Task: estimate the r2SCAN result for Ti2AlB2 (titanium aluminum boride) (Cmmm).
Answer: mean atomic volume 11.3 Å3/atom

Task: estimate the r2SCAN result for Au5ZnGa intermetallic (Cmcm).
Answer: mean atomic volume 17.3 Å3/atom

Q: What does r2SCAN give for GdPt3 intermetallic (Pm-3m)?
A: The mean atomic volume is 17.5 Å3/atom.
Measurements on it find a volume of 17.12 Å³/atom (diffraction).

Task: estimate the r²SCAN+rVV10 result for Sb3AsTe6 (P21/m).
Answer: mean atomic volume 33.6 Å3/atom

Q: What does r2SCAN give for NdNiGe2 (neodymium nickel germanide) (Cmcm)?
A: The mean atomic volume is 18.5 Å3/atom.

Q: What does r2SCAN give for ScZr6N8 (scandium zirconium nitride) (Fm-3m)?
A: The mean atomic volume is 12.5 Å3/atom.

Q: What does r2SCAN give for Cs4TlBi3 intermetallic (Pmm2)?
A: The mean atomic volume is 52.4 Å3/atom.

Task: estimate the r²SCAN+rVV10 result for WGa31Sb8As24 (Cm).
Answer: mean atomic volume 24.0 Å3/atom

Task: estimate the r²SCAN+rVV10 result for AgMgGaTe3 (silver magnesium gallium telluride) (I-42d).
Answer: mean atomic volume 31.2 Å3/atom

Q: What does r²SCAN+rVV10 give for CsGaP (cesium gallium phosphide) (Immm)?
A: The mean atomic volume is 32.2 Å3/atom.

Task: estimate the r2SCAN result for Ni2CuSi4 (nickel copper silicide) (R-3m).
Answer: mean atomic volume 13.2 Å3/atom

Q: What does r2SCAN give for Nd3Ir intermetallic (Pnma)?
A: The mean atomic volume is 29.8 Å3/atom.

Task: estimate the r2SCAN result for NdMn6Ge6 (neodymium manganese germanide) (Amm2).
Answer: mean atomic volume 16.2 Å3/atom

Task: estimate the r2SCAN result for Sc6Ru5Sn intermetallic (Immm).
Answer: mean atomic volume 17.1 Å3/atom

Task: estimate the HSE06+D3 result for Sn2Sb2Te4Se (P-3m1).
Answer: mean atomic volume 29.5 Å3/atom

Q: What does r2SCAN give for Ti4Al3C6 (titanium aluminum carbide) (P63/mmc)?
A: The mean atomic volume is 10.6 Å3/atom.